Calculated properties

Calculations on monoclinic GePd2Pt2Si3 (Pm) ([100] axis strained uniaxially by -3.6%) with SCAN yield a calculated electronic band gap of 0.00 eV.

With HSE06@PBE, we obtain for hexagonal In2P2Sr (P6_3/mmc) a calculated electronic band gap of 1.01 eV.

Calculations on 4H-GaN (initial symmetry P63mc) with GW (G₀W₀@PBE) yield a calculated electronic band gap of 2.04 eV. As measured, GaN (hexagonal) has a band gap of 3.4 eV (298 K, direct, approximate).

Calculations on InAl2F9 (P4/mmm) with GGA-PBE yield a calculated electronic band gap of 4.60 eV.

Calculations on hexagonal PbSe2Ta (P-6m2) ([11-20] axis strained uniaxially by -3%) with GGA-PBEsol yield a calculated electronic band gap of 0.00 eV. Experiment gives unstrained PbSe2Ta (P-6m2) a band gap of 0 eV (a metal, no gap).

With HSE06@PBE, we obtain for trigonal ordered Hg0.5Zn0.5S (P3m1) (biaxially strained by -1% in the (10-10) plane) a calculated electronic band gap of 1.47 eV.

With RPBE, we obtain for TiO2 (P42/nmc) (on the lattice of ZrO2) a calculated electronic band gap of 1.76 eV. Measurements on TiO2 (TiO2(B)) find a band gap of 3.0 eV (n-type).

Calculations on tetragonal BiO6Pb2V (P4/mmm) (at a pressure of 3 GPa) with HSE (remark: not the ground state) yield a calculated electronic band gap of 0.00 eV.

Calculations on orthorhombic Cd2MgS3 (Pmn2_1) with DFT-LDA yield a calculated electronic band gap of 1.61 eV.

Calculations on rhombohedral F4H3K (R-3c) ([1-100] axis strained uniaxially by +4.5%) with PBE+D4 yield a calculated electronic band gap of 7.27 eV.

With HSE06@PBE, we obtain for Ga2AlP3 (P3m1) a calculated electronic band gap of 2.26 eV.

Calculations on orthorhombic Hf2N3Ti (Immm) with r²SCAN yield a calculated electronic band gap of 0.00 eV.

Calculations on tetragonal NNb (I4_1md) (biaxially strained by -1.5% in the (001) plane) with PBE0@PBE yield a calculated electronic band gap of 1.41 eV. Measurements on unstrained NNb (Fm-3m) find a band gap of 0 eV (a metal, no gap).

Calculations on SrIBr (P4/nmm) with GGA-PBE yield a calculated electronic band gap of 3.11 eV. As measured, SrIBr (Pnma) has an optical gap of 5.7 eV (78 K).

With HSE, we obtain for rhombohedral Cl2CuLi (R-3m) (at a pressure of 12 GPa) a calculated electronic band gap of 4.80 eV.

Calculations on tetragonal ordered Mg0.5Zn0.5Te (P-4m2) (biaxially strained by +2.4% in the (110) plane) with GW (G₀W₀@PBEsol) yield a calculated electronic band gap of 2.20 eV.

Calculations on B1 FLi ([001] axis strained uniaxially by +0.8%) with GW (G₀W₀@LDA) yield a calculated electronic band gap of 14.02 eV. When unstrained FLi (Fm-3m) is measured, the band gap is 13.6 eV (direct, at zone centre).

Calculations on trigonal BN2Sc (P3m1) with GW (G₀W₀@LDA) yield a calculated electronic band gap of 2.96 eV.

Calculations on TaZrSi2 (R-3m) (+1% biaxial strain in the (0001) plane) with r²SCAN yield a calculated electronic band gap of 0.00 eV.

With GGA-PBEsol, we obtain for Ba2TiSnO6 (P4/mmm) (-1.2% uniaxial strain along [001]) a calculated electronic band gap of 2.46 eV.

With GGA-PBE, we obtain for ZrV2H4 (I41/a) a calculated electronic band gap of 0.00 eV.

Calculations on trigonal Ba2CoCuO6 (P-3m1) with GGA-PBEsol (remark: doubtful) yield a calculated electronic band gap of 0.00 eV.

With r²SCAN, we obtain for orthorhombic ordered TaAs0.5P0.5 (Imm2) (-3% biaxial strain parallel to (001), zero out-of-plane strain) a calculated electronic band gap of 0.00 eV.

With WC, we obtain for trigonal GaGe2SbTe5 (P3m1) (biaxially strained by +1% in the (0001) plane) a calculated electronic band gap of 0.00 eV.

With GGA-PBE, we obtain for a 2D form of Hf2Pt2S5Se3 (+1.5% in-plane biaxial strain) a calculated electronic band gap of 1.06 eV.

With PBE+D3(BJ), we obtain for trigonal ordered GaSe0.5S0.5 (P3m1) a calculated electronic band gap of 1.08 eV.

With GGA-PBE, we obtain for orthorhombic InLiNiZr2 (Cmmm) a calculated electronic band gap of 0.00 eV.

Calculations on Ge3Sn3N8 (P-6) with HSE06@PBE yield a calculated electronic band gap of 1.99 eV.

With r2SCAN+D3(BJ), we obtain for rhombohedral Al4As3P4Sb3 (R3m) a calculated electronic band gap of 0.00 eV.

Calculations on monoclinic Ga2LiZn (P2/m) with r²SCAN yield a calculated electronic band gap of 0.00 eV.

Calculations on orthorhombic Pd3Rb2Se4 (Fddd) ([010] axis strained uniaxially by +1%) with DFT-LDA yield a calculated electronic band gap of 0.81 eV.

With GW (G₀W₀@PBEsol), we obtain for tetragonal BaFPZn (P4/nmm) a calculated electronic band gap of 1.19 eV.